Calculated properties

tetragonal silver gallium sulfide
functional: r2SCANh
static εr: 9
experiment: static permittivity 8.41 (average over crystal directions)

layered LiCoO2 [R-3m]
functional: vdW-DF-cx
formation energy per atom: -1.6 eV/atom
experiment: formation enthalpy -679.6 kJ/mol (powder, 300 K)

tetragonal strontium molybdate
functional: r2SCAN
remark: the highest polar mode's
transverse optical phonon frequency at the Γ point: 811 cm-1

CoPS3 [C2/m]
functional: r2SCAN
spin magnetic moment μS on the cobalt atom: 2.46 μB
experiment: ordered moment 3.4 μB (monoclinic layered van der Waals, for Co, neutron diffraction)

orthorhombic LaAl [Cmcm]
functional: optB86b-vdW
formation energy per atom: -0.4 eV/atom

beta-sodium disulfide
functional: rev-vdW-DF2
formation energy per atom: -0.9 eV/atom
experiment: formation enthalpy -398 kJ/mol (powder, 298.15 K, experimental value quoted from the National Bureau of Standards tables)

A15 niobium-germanium
functional: AM05
atomic volume: 17 Å³/atom
experiment: volume 17.25 Å³/atom (diffraction)

Y3Ga5O12 garnet
functional: PBE0
bulk modulus: 174 GPa
experiment: bulk modulus 175 GPa (garnet, single crystal, from measured elastic constants, Brillouin scattering)